DFT results

- Fe2Hf2O11Ta2 (P-1): DFT-PBE ρ_calc 7.35 g/cm³, decomposition energy ΔEd (compound minus competing phases) 67 meV per atom, atomisation energy per atom 6.89 eV/atom
- BeCr2O7 (P42/m), ISPIN = 1: r2SCAN+U ρ_calc 1.50 g/cm³
- La3NbO7 (Cmcm): DFT-r2SCAN calculated Eg 3.35 eV [observed: La3NbO7 (phase not stated): band gap = 3.9 eV (powder)]
- AgCl5CsLa (Ima2): r2SCAN+rVV10 ρ_calc 4.16 g/cm³, atomisation energy per atom 4.02 eV/atom
- AsS3Tl3 (R3m): G0W0@r2SCAN (with r2SCAN's spin-orbit coupling added) calculated smallest direct gap from G0W0 with spin-orbit coupling 1.76 eV, calculated Eg,dir − Eg (G0W0+SOC) 0.00 eV
- Nd3Pt7Sb4 (C2/m): DFT-r2SCAN (remark: 4f levels left out) calculated Eg 0.00 eV
- Y2Fe11Si6 (R-3m): DFT-r2SCAN heat of formation -0.33 eV/atom
- B2CSe (I-42d): DFT-r2SCAN magnetic moment per atom 0.00 μB per atom
- iron(II) molybdate (FeMoO4) (I-4m2): r2SCAN+U ρ_calc 2.26 g/cm³, decomposition energy ΔEd (compound minus competing phases) 93 meV per atom [observed: FeMoO4 (β (MnMoO4 type, monoclinic), C2/m): density = 4.368 g/cm³ (X-ray density)]
- LaNi4P3 (P4/mmm): DFT-r2SCAN B0 133 GPa
- cubic perovskite cesium calcium fluoride: r2SCAN+rVV10 average volume per atom 18.1 Å3/atom
- Ba2ZnBi2 (Pmmn): DFT-r2SCAN average volume per atom 38.4 Å3/atom [observed: Ba2ZnBi2 (Ibam): volume = 36.96 Å³/atom (200 K, diffraction)]
- aluminum thiophosphate (AlPS4) (P-42c): r2SCAN+rVV10 ρ_calc 1.95 g/cm³, decomposition energy ΔEd (compound minus competing phases) 36 meV per atom, atomisation energy per atom 3.92 eV/atom
- full-Heusler PbPd2Sc: DFT-r2SCAN average volume per atom 18.3 Å3/atom
- LiNaO3Ti (C2/m): DFT-HSE06 average volume per atom 10.0 Å3/atom
- AlCl3 (P21/c): r2SCAN+D4 magnetic moment per atom 0.00 μB per atom